Simulation summary

crystal & space group & case & theory & remark & result & measured \\
\hline
rhombohedral Li3SSe3Ta & R3m & neutral F interstitial defect (F_i), periodic cell with 32 atoms & DD-r2SCANH & - & calculated widest gap near the Fermi level 2.966 eV; net spin moment of the cell 1 μB; largest spin moment on one atom 0.290 μB & - \\
rhombohedral potassium niobate & R3m & - & HISS & - & calculated widest gap near the Fermi level 4.218 eV; calculated gap between filled and empty levels 4.218 eV & - \\
trigonal H6LiNa2Rh & P-3m1 & neutral Li-on-Na antisite defect (LiNa), periodic cell with 60 atoms & hybrid DFT (HSE06) & - & calculated widest gap near the Fermi level 3.968 eV; calculated gap between filled and empty levels 3.968 eV & - \\
RbZn2BO3Br2 & R32 & - & hybrid DFT (HSE06) & - & calculated widest gap near the Fermi level 5.297 eV; calculated gap between filled and empty levels 5.297 eV & optical gap = 5.79 eV (UV absorption edge) \\
Mg2GaAl3O8 & R3m & neutral O vacancy (next to 3 Al and 1 Mg), 56-atom cell & r2SCAN+rVV10 & - & calculated widest gap near the Fermi level 2.430 eV; calculated gap between filled and empty levels 1.956 eV & - \\
alpha-Cl3NY2 & - & neutral N monovacancy (VN), periodic cell with 24 atoms & SCAN+rVV10 & - & calculated widest gap near the Fermi level 1.876 eV; calculated gap between filled and empty levels 0.378 eV & - \\
orthorhombic ordered ZnS0.5Se0.5 & Pmm2 & neutral Li interstitial defect (Li_i), periodic cell with 24 atoms & hybrid DFT (HSE06) & - & calculated widest gap near the Fermi level 2.424 eV; calculated gap between filled and empty levels 0.000 eV & - \\
orthorhombic HfMoO10V2 & Pmn21 & - & DFT (PBEsol) & - & calculated widest gap near the Fermi level 2.020 eV; calculated gap between filled and empty levels 2.020 eV & - \\
triclinic Al3As5Ga3P & P1 & neutral Al self-interstitial (Al_i), periodic cell with 24 atoms & hybrid DFT (HSE06) & - & calculated widest gap near the Fermi level 0.720 eV; calculated gap between filled and empty levels 0.000 eV & - \\
monoclinic AgO2Sr & C2/m & Hg replacing Ag (HgAg) (10-fold site), 1 out of 6 & hybrid DFT (HSE06) & doubtful & calculated widest gap near the Fermi level 0.988 eV & - \\
monoclinic Cd5HgS6 & P2 & Cl replacing S (ClS) (next to 4 Cd), 1 out of 12 & hybrid DFT (HSE06) & - & calculated widest gap near the Fermi level 1.598 eV; calculated gap between filled and empty levels 0.000 eV & - \\
monoclinic Ba4Bi2S & C2/m & neutral S self-interstitial (S_i), periodic cell with 28 atoms & PBEsol+D3(BJ) & - & calculated widest gap near the Fermi level 0.269 eV; calculated gap between filled and empty levels 0.269 eV & - \\